Calculated properties

rhombohedral germanium telluride (+1.6% isotropic strain within the (0001) plane) was studied in DFT-r2SCAN, where its directionally averaged hole effective mass (harmonic mean) equals 0.204 m_e, its total energy per atom referenced to zero strain equals 3.889 meV atom⁻¹ and its half-trace of the in-plane stress tensor (compression negative) equals 1.449 GPa. Measurements on GeTe (R3m) find a hole mass of 0.3 m_e (2e+20 carriers per cm³, density-of-states). Na2Te [Fm-3m] (-0.8% biaxial strain in the (001) plane) was studied in DFT-PBEsol, where its directionally averaged hole effective mass (harmonic mean) equals 0.615 m_e, its total energy per atom referenced to zero strain equals 0.809 meV atom⁻¹ and its half-trace of the in-plane stress tensor (compression negative) equals -0.308 GPa. zinc-blende gallium arsenide [F-43m] (-4.5% isotropic strain within the (111) plane) was studied in DFT-PBE (remark: doubtful: the gap is so narrow that the bands may be inverted), where its directionally averaged hole effective mass (harmonic mean) equals 0.063 m_e. When unstrained GaAs (F-43m) is measured, the hole mass is 0.45 m_e (valence band mass). CaMg2Bi2 [P-3m1] (at a pressure of 2 GPa) was studied in DFT (LDA), where its directionally averaged hole effective mass (harmonic mean) equals 0.132 m_e. When CaMg2Bi2 (P-3m1) at ambient pressure is measured, the hole mass is 0.46 m_e (single crystal, density-of-states mass from room-temperature Seebeck and Hall data). zinc-blende AlP [F-43m] (+1% biaxial strain in the (001) plane, other dimensions held) was studied in DFT-PBEsol, where its directionally averaged hole effective mass (harmonic mean) equals 0.338 m_e, its total energy per atom referenced to zero strain equals 2.333 meV atom⁻¹ and its half-trace of the in-plane stress tensor (compression negative) equals 1.865 GPa. Within DFT-PBEsol, wurtzite indium phosphide [P6_3mc] is found to have a directionally averaged hole effective mass (harmonic mean) of 0.145 m_e, an arithmetic mean of the Voigt and Reuss shear moduli of 31.94 GPa, an isotropic Young's modulus in the Voigt–Reuss–Hill (VRH) scheme of 82.63 GPa, a C11 of 112.9 GPa and a C12 of 48.91 GPa. In the lab, InP (F-43m) shows a shear modulus of 34.3 GPa (isotropic average of measured elastic constants) and a Young's modulus of 95 GPa (polycrystal). In the lab, InP (P63mc) shows a hole mass of 0.81 m_e (nanostructure, along c, magneto-photoluminescence up to 29 T). cubic cesium silver bismuth chloride was studied in DFT-PBEsol, where its directionally averaged hole effective mass (harmonic mean) equals 0.393 m_e. Within DFT-PBEsol, ordered Mg0.75Zn0.25Se [Cm] is found to have a directionally averaged hole effective mass (harmonic mean) of 0.434 m_e, an arithmetic mean of the Voigt and Reuss shear moduli of 16.60 GPa, an isotropic Young's modulus in the Voigt–Reuss–Hill (VRH) scheme of 44.96 GPa, a highest Gamma-point phonon wavenumber of the calculated cell of 318.2 cm⁻¹, a ZnSe–MgSe mixing energy (P63mc endmembers as reference) of 12.78 meV atom⁻¹ and a VRH Poisson's ratio of 0.354. Within DFT-PBEsol, CsBrF6 (cesium hexafluorobromate) [R-3] (remark: doubtful) is found to have a directionally averaged hole effective mass (harmonic mean) of 3.732 m_e. 3C-SiC [F-43m] was studied in DFT-r2SCAN, where its directionally averaged hole effective mass (harmonic mean) equals 0.467 m_e. In experiments on SiC (F-43m), the hole mass is 0.45 m_e (3C). Within DFT-PBEsol, zinc-blende beryllium telluride is found to have a directionally averaged hole effective mass (harmonic mean) of 0.277 m_e, an arithmetic mean of the Voigt and Reuss shear moduli of 41.33 GPa, an isotropic Young's modulus in the Voigt–Reuss–Hill (VRH) scheme of 101.2 GPa, a C11 of 101.6 GPa and a C12 of 40.85 GPa. In experiments on BeTe (F-43m), the C11 is 89 GPa (film, Raman frequencies of folded acoustic phonons). Within TASK, B1 calcium selenide is found to have a directionally averaged hole effective mass (harmonic mean) of 0.478 m_e. Within SCAN, ordered Na0.75Li0.25Br [Pm-3m] is found to have a directionally averaged hole effective mass (harmonic mean) of 1.001 m_e. NaInSe2 [R-3m] (at the lattice parameters of NaInS2) was studied in optB88-vdW, where its directionally averaged hole effective mass (harmonic mean) equals 0.620 m_e. Within DFT-PBE, GaAl2N3 [I4/mmm] (+3% uniaxial strain along [100], other dimensions held) (remark: doubtful) is found to have a directionally averaged hole effective mass (harmonic mean) of 0.551 m_e. rhombohedral KNbO3 [R3m] (-2.25% biaxial strain in the (0001) plane, other dimensions held) was studied in LAK (remark: doubtful), where its directionally averaged hole effective mass (harmonic mean) equals 1.508 m_e. Within DFT-PBE, ZrPtGe [F-43m] is found to have a directionally averaged hole effective mass (harmonic mean) of 0.387 m_e. HgMg2S3 [P3m1] was studied in GLLB-SC, where its directionally averaged hole effective mass (harmonic mean) equals 0.483 m_e. antifluorite Rb2S [Fm-3m] (+0.75% uniaxial strain along [001]) was studied in DFT-PBEsol (remark: doubtful), where its directionally averaged hole effective mass (harmonic mean) equals 2.467 m_e. ZnTe [F-43m] (+1% biaxial strain in the (001) plane) was studied in WC, where its directionally averaged hole effective mass (harmonic mean) equals 0.174 m_e. Experimentally, unstrained ZnTe (zincblende, F-43m) has a hole mass of 0.65 m_e (300 K). Within DFT (LDA), CaMg2Sb2 [P-3m1] (at 3 GPa) is found to have a directionally averaged hole effective mass (harmonic mean) of 0.209 m_e. rutile tin dioxide was studied in mBJ, where its directionally averaged hole effective mass (harmonic mean) equals 1.727 m_e. Within GFN1-xTB (tight binding), InB3N4 [P-43m] (+1.5% isotropic strain within the (001) plane) is found to have a directionally averaged hole effective mass (harmonic mean) of 1.096 m_e, a total energy per atom referenced to zero strain of 4.394 meV atom⁻¹ and a half-trace of the in-plane stress tensor (compression negative) of 5.667 GPa. Within DFT-PBEsol, Al3P2N [Cmc2_1] is found to have a directionally averaged hole effective mass (harmonic mean) of 0.572 m_e, an arithmetic mean of the Voigt and Reuss shear moduli of 56.61 GPa, an isotropic Young's modulus in the Voigt–Reuss–Hill (VRH) scheme of 145.8 GPa, a highest Gamma-point phonon wavenumber of the calculated cell of 630.2 cm⁻¹, an AlN–AlP mixing energy (P63mc endmembers as reference) of 95.31 meV atom⁻¹ and a VRH Poisson's ratio of 0.288. Within DFT (LDA), B2NP [P-4m2] (-1.5% biaxial (001) strain at constant perpendicular cell length) is found to have a directionally averaged hole effective mass (harmonic mean) of 0.299 m_e. ceria (CeO2) (at a pressure of 2.5 GPa) was studied in DFT-r2SCAN, where its directionally averaged hole effective mass (harmonic mean) equals 1.376 m_e. zinc-blende ZnSe (at a pressure of 1.5 GPa) was studied in DFT-PBE, where its directionally averaged hole effective mass (harmonic mean) equals 0.225 m_e. Experiment gives ZnSe (F-43m) at ambient pressure a hole mass of 0.6 m_e (density-of-states). Within DFT-PBE, Cu4BrCl3 [P-43m] is found to have a directionally averaged hole effective mass (harmonic mean) of 0.690 m_e, an arithmetic mean of the Voigt and Reuss shear moduli of 11.24 GPa, an isotropic Young's modulus in the Voigt–Reuss–Hill (VRH) scheme of 31.21 GPa, a highest Gamma-point phonon wavenumber of the calculated cell of 219.3 cm⁻¹, a CuBr–CuCl mixing energy (F-43m endmembers as reference) of 2.790 meV atom⁻¹ and a VRH Poisson's ratio of 0.389. ordered Sc0.5Al0.5N [P4/mmm] was studied in DFT-PBE, where its directionally averaged hole effective mass (harmonic mean) equals 0.287 m_e. B3 aluminum arsenide (at a pressure of 1 GPa) was studied in revPBE, where its directionally averaged hole effective mass (harmonic mean) equals 0.245 m_e. InAl2P3 [I-4m2] was studied in DFT-PBEsol, where its directionally averaged hole effective mass (harmonic mean) equals 0.288 m_e. Within DFT-PBEsol, MgCd2Te3 [P3m1] is found to have a directionally averaged hole effective mass (harmonic mean) of 0.213 m_e, an arithmetic mean of the Voigt and Reuss shear moduli of 13.26 GPa, an isotropic Young's modulus in the Voigt–Reuss–Hill (VRH) scheme of 35.80 GPa, a C11 of 61.64 GPa and a C12 of 31.37 GPa.